Simulation summary

| crystal | space group | system | theory | remark | highest optical phonon frequency at Γ [cm^-1] | expt. |
|---|---|---|---|---|---|---|
| KCaBN2 | I-4m2 | - | DFT (r2SCAN) | without LO-TO splitting | 1663 | - |
| ordered Cd$_{0.75}$Hg$_{0.25}$Te | R3m | +1.5% [1-100] uniaxial strain | DFT (PBEsol) | doubtful: differences from other cells or methods may come from unequal k-meshes, smearings or other settings; without LO-TO splitting | 154 | - |
| BaSi2 | P6/mmm | +1% uniaxial strain along [11-20], other dimensions held | MACE-MPA-0 (machine-learned potential) | without LO-TO splitting | 294 | BaSi2 (orthorhombic, Pnma): highest zone-centre phonon 486 cm⁻¹ (film, Raman microscopy) |
| AgMn$_{2}$InTe$_{4}$ | I-42m | -0.75% equibiaxial strain in (001) | hybrid DFT (HSE06) | without LO-TO splitting | 185 | - |
| BaAs$_{3}$ | C2/m | +0.8% equibiaxial strain in (001) | PET-OMAD-S (machine-learned potential) | without LO-TO splitting | 238 | - |
| PdNiBi | P-62m | - | DFT (r2SCAN) | without LO-TO splitting | 247 | - |
| rocksalt calcium telluride | Fm-3m | - | DFT (PBEsol) | without LO-TO splitting | 162 | - |
| HfNb$_{3}$Ga$_{2}$N$_{2}$ | P3m1 | - | SevenNet-0 (machine-learned potential) | without LO-TO splitting | 549 | - |